We ran r2SCAN+rVV10 on Pb$_{31}$VSe$_{32}$ (#221) (remark: the magnetic order is undecided) and found that its net magnetic moment is 0.0 μB per atom.
When La$_{2}$Ga$_{2}$Ge (#63) is calculated with r2SCAN (remark: the magnetic order is undecided), the net magnetic moment is 0.0 μB per atom.
When La$_{17}$LuBi$_{6}$O$_{36}$ (#1) is calculated with r2SCANh, the net magnetic moment is 0.0 μB per atom.
When CaWO4 (P2/c) is calculated with HSE06, the net magnetic moment is 0.0 μB per atom.
When two-layer pseudowollastonite (CaSiO3) (C2/c) is calculated with HSE06, the net magnetic moment is 0.0 μB per atom.
When NiTi$_{4}$V$_{7}$O$_{28}$ (#146) is calculated with r2SCAN (remark: the magnetic order is undecided), the net magnetic moment is 0.1 μB per atom.
We ran r2SCAN+U on BaYFe$_{2}$O$_{5}$ (#51) and found that its net magnetic moment is 0.0 μB per atom.
When Ca$_{2}$HgZnSe$_{4}$ (#121) is calculated with r2SCAN, the net magnetic moment is 0.0 μB per atom.
We ran r2SCAN on BaGd$_{2}$PtO$_{5}$ (#127) and found that its net magnetic moment is 0.0 μB per atom.
We ran r2SCAN+rVV10 on Y3GeN2 (P63/mmc) and found that its net magnetic moment is 0.0 μB per atom.
We ran r2SCAN+rVV10 on Ba$_{9}$Ge$_{4}$O (#87) and found that its net magnetic moment is 0.0 μB per atom.
We ran r2SCAN+rVV10 on LuCl$_{3}$ (#194) and found that its net magnetic moment is 0.0 μB per atom.
When CePd2In (P63/mmc) is calculated with r2SCAN (remark: the magnetic order is undecided), the net magnetic moment is 0.3 μB per atom.
We ran r2SCAN on ErTiGe (P4/nmm) (remark: 4f moments left out) and found that its net magnetic moment is 0.2 μB per atom. When it is measured, the saturation moment per atom is 2.767 μB (polycrystal, in a saturating field, 2 K, magnetisation isotherm up to 7 T).
When Ca$_{2}$RuZn$_{3}$ (#166) is calculated with r2SCAN, the net magnetic moment is 0.0 μB per atom.
When Sc$_{6}$Cu$_{2}$In (#71) is calculated with r2SCAN (remark: the magnetic order is undecided), the net magnetic moment is 0.1 μB per atom.
We ran PBEsol on HfTa$_{5}$Mo$_{6}$ (#71) and found that its net magnetic moment is 0.0 μB per atom.
When Sc2Ir5AlB2 (P4/mbm) is calculated with r2SCAN, the net magnetic moment is 0.0 μB per atom.
We ran r2SCANh on Sr$_{24}$Ti$_{7}$SiO$_{40}$ (#119) and found that its net magnetic moment is 0.0 μB per atom.
We ran HSEsol on Au2S (Pn-3m) and found that its net magnetic moment is 0.0 μB per atom.
When TiNb$_{4}$C$_{4}$ (#87) is calculated with r2SCAN (remark: the magnetic order is undecided), the net magnetic moment is 0.0 μB per atom.
We ran r2SCAN on double perovskite Sr$_{2}$InTaO$_{6}$ and found that its net magnetic moment is 0.0 μB per atom.
We ran r2SCAN+U+rVV10 on LiTiVO$_{4}$ (#74) and found that its net magnetic moment is 0.0 μB per atom.
When W$_{5}$Ge$_{3}$ (#140) is calculated with r2SCAN, the net magnetic moment is 0.0 μB per atom.